1. BaMgF₄ (space group Cmc2₁): r2SCAN+D3, Reuss's bound, as under hydrostatic pressure bulk modulus B 57 GPa [expt.: bulk modulus = 60.65 GPa (orthorhombic, 293 K, adiabatic, Hill average of measured single-crystal constants, ultrasonic pulse)]
2. Sr2SnSe5 (space group P21212): r2SCANh theoretical energy gap 1.93 eV
3. D022 TaPd3 (space group I4/mmm): r2SCAN+rVV10 magnetic moment per atom 0.00 μB/atom
4. Pd(IO₃)₂ (space group Pbca): DFT (PBE) theoretical minimum direct band gap 1.28 eV
5. kesterite Cu₂ZnGeSe₄: RPBE theoretical energy gap 0.00 eV [expt.: band gap = 1.38 eV (powder, diffuse reflectance)]
6. ZrCl3 (space group P63/mcm): rVV10 cell length a 6.313 angstrom, unit cell dimension c 6.096 angstrom [expt.: a = 6.384, c = 6.134 Å (powder, Guinier X-ray diffraction)]
7. 1T-PtS₂, after r2SCAN+rVV10 structural relaxation: QSGW with the vertex theoretical energy gap 1.08 eV [expt.: band gap = 0.7 eV (powder, quoted from Hulliger)]
8. Co2TiSi (space group Fm-3m): BEEF-vdW spin moment of cobalt 1.06 μB, spin moment of titanium 0.04 μB
9. wurtzite CdSe (space group P63mc): r2SCAN+D3 (remark: the highest polar mode's) Γ-point TO mode frequency 170 cm⁻¹ [expt.: zone-centre TO phonon = 174 cm⁻¹ (wurtzite, E1, Raman)]
10. PdSe (space group P42/mbc): rVV10 volume per atom 21.1 Å³ per atom [expt.: volume = 19.50 Å³/atom (153 K, diffraction)]
11. orthorhombic EuF₃: B3LYP theoretical energy gap 4.73 eV
12. ZnMn2O4 (space group I41/amd): SCAN volume per atom 10.7 Å³ per atom [expt.: volume = 10.80 Å³/atom (diffraction)]